First-principles data

With GGA-PBEsol, we obtain for the (100) surface of HfTiN in Cmmm (10.4 Å film) a density of states within about 0.2 eV of the Fermi energy of 0.662 states/eV per atom.
Calculations on a (110)-oriented slab of PdAsSe (about 9 Å thick, with Te for the outermost Se) with r²SCAN yield a density of states within about 0.2 eV of the Fermi energy of 0.449 states/eV per atom.
Calculations on a (111)-oriented slab of aluminium (Al) (about 12 Å thick) with LDA (remark: doubtful: the k-mesh, or the interpolation on it, may be too coarse) yield a density of states within about 0.2 eV of the Fermi energy of 0.462 states/eV per atom.
Calculations on the (111) L12-ordered Fe3Pt surface (8.5 Å film) with LDA (VWN) yield a density of states within about 0.2 eV of the Fermi energy of 1.296 states/eV per atom and a maximum spin magnetic moment on a single atom of 2.712 μ_B.
With GGA-PBE, we obtain for the (0001) hcp copper surface (8.2 Å film) a density of states within about 0.2 eV of the Fermi energy of 0.363 states/eV per atom.
Calculations on the (010) Ta2MoCN2 surface in #38 (9.1 Å film) with GGA-PBEsol yield a density of states within about 0.2 eV of the Fermi energy of 0.650 states/eV per atom.
With optB86b-vdW, we obtain for CuSnO2 in #99 (remark: doubtful: the k-mesh, or the interpolation on it, may be too coarse) a density of states within about 0.2 eV of the Fermi energy of 0.457 states/eV per atom and an average Fermi velocity of 3.266 10⁵ m/s.
Calculations on PrScAgZn in P4mm with r²SCAN yield a density of states within about 0.2 eV of the Fermi energy of 1.055 states/eV per atom, an average Fermi velocity of 2.723 10⁵ m/s, a DOS spin polarization near E_F of 43.47 % and a maximum spin magnetic moment on a single atom of 2.332 μ_B.
With GGA-PBE, we obtain for a (001)-oriented slab of W2MoSi6 (about 10 Å thick ({100} on the underlying tetragonal axes), with Nb for the outermost W) a density of states within about 0.2 eV of the Fermi energy of 0.491 states/eV per atom.
Calculations on the (110) BaGe5 surface in #74 (4.2 Å film) with GGA-PBEsol yield a density of states within about 0.2 eV of the Fermi energy of 0.285 states/eV per atom.
With r²SCAN, we obtain for CoAgSn2 in #31 a density of states within about 0.2 eV of the Fermi energy of 0.536 states/eV per atom.
With LDA, we obtain for a two-dimensional structure of Mn2FeO6 in #64 (1 layer) (remark: not the ground state) a density of states within about 0.2 eV of the Fermi energy of 0.681 states/eV per atom, a DOS spin polarization near E_F of -99.59 % and a maximum spin magnetic moment on a single atom of 2.719 μ_B.
Calculations on a (001)-oriented surface of ruthenia (RuO2) in #136 (15.5 Å film) with r²SCAN yield a density of states within about 0.2 eV of the Fermi energy of 0.431 states/eV per atom.
Calculations on a (0001)-oriented slab of HfTi3 (about 9 Å thick, with In for the outermost Hf) with GGA-PBEsol yield a density of states within about 0.2 eV of the Fermi energy of 1.461 states/eV per atom, a DOS spin polarization near E_F of -5.94 % and a maximum spin magnetic moment on a single atom of 0.338 μ_B.
With r²SCAN, we obtain for the (100) ε-Cu3Sn surface in #59 (8.5 Å film) a density of states within about 0.2 eV of the Fermi energy of 0.256 states/eV per atom.
With GGA-PBE, we obtain for a (0001)-oriented slab of titanium (Ti) (about 12 Å thick, with Ta for the outermost Ti) a density of states within about 0.2 eV of the Fermi energy of 1.064 states/eV per atom.
Calculations on Ga2CO in R3m with r²SCAN yield a density of states within about 0.2 eV of the Fermi energy of 0.108 states/eV per atom.
Calculations on NbMoCr2N2 in #99 with GGA-PBEsol yield a density of states within about 0.2 eV of the Fermi energy of 0.438 states/eV per atom.
In experiments on MnP (Pnma), the ordered moment is 1.29 μB (for Mn). Calculations on manganese monophosphide (MnP) in #62 with LDA yield a density of states within about 0.2 eV of the Fermi energy of 0.546 states/eV per atom, a DOS spin polarization near E_F of -37.83 % and a maximum spin magnetic moment on a single atom of 1.470 μ_B.
Calculations on a sheet of 4Hb-TaSe2 in P63/mmc (4 layers) with rev-vdW-DF2 yield a density of states within about 0.2 eV of the Fermi energy of 0.657 states/eV per atom.
Calculations on CsCl-type AlRu with PBE+SOC yield a density of states within about 0.2 eV of the Fermi energy of 0.803 states/eV per atom and an average Fermi velocity of 5.384 10⁵ m/s.
Calculations on the (11-20) CoAg2Sn2 surface in #187 (6.6 Å film) with GGA-PBE yield a density of states within about 0.2 eV of the Fermi energy of 0.691 states/eV per atom.
With AM05, we obtain for the (010) surface of Ba2GeSi in Amm2 (7.5 Å film) a density of states within about 0.2 eV of the Fermi energy of 0.804 states/eV per atom.
With PW91, we obtain for the (111) antifluorite dimagnesium plumbide surface (15.9 Å film) a density of states within about 0.2 eV of the Fermi energy of 0.083 states/eV per atom.
With GGA-PBEsol, we obtain for Mg2PtAg in #123 a density of states within about 0.2 eV of the Fermi energy of 0.359 states/eV per atom, an average Fermi velocity of 7.751 10⁵ m/s, a G_VRH of 25.54 GPa, an isotropic Young's modulus in the Voigt–Reuss–Hill (VRH) scheme of 70.22 GPa, a C11 of 101.6 GPa and a C12 of 91.54 GPa.
With r2SCAN+rVV10, we obtain for Ru3Ga in #139 a density of states within about 0.2 eV of the Fermi energy of 1.114 states/eV per atom and an average Fermi velocity of 3.687 10⁵ m/s.
With GGA-PBE, we obtain for the (001) CoGa2 surface in #123 (22.8 Å film) a density of states within about 0.2 eV of the Fermi energy of 0.541 states/eV per atom.
Calculations on the (010) GdYGe2 surface in #38 (4.3 Å film) with GGA-PBEsol (remark: doubtful) yield a density of states within about 0.2 eV of the Fermi energy of 0.813 states/eV per atom and a DOS spin polarization near E_F of -16.43 %.
Calculations on a (110)-oriented slab of CoTi (about 8 Å thick, with Al for the outermost Ti) with GGA-PBE yield a density of states within about 0.2 eV of the Fermi energy of 0.742 states/eV per atom, a DOS spin polarization near E_F of -9.86 % and a maximum spin magnetic moment on a single atom of 0.575 μ_B.
With GGA-PBEsol, we obtain for a (10-10) film of AuCuSn2 (about 7 Å thick, with In for the outermost Sn) a density of states within about 0.2 eV of the Fermi energy of 0.423 states/eV per atom.
Calculations on the (100) surface of NbMo in Cmmm (8.0 Å film) with GGA-PBEsol yield a density of states within about 0.2 eV of the Fermi energy of 1.086 states/eV per atom.
With r²SCAN, we obtain for the (110) Ta3Ti surface in #225 (9.3 Å film) a density of states within about 0.2 eV of the Fermi energy of 1.480 states/eV per atom.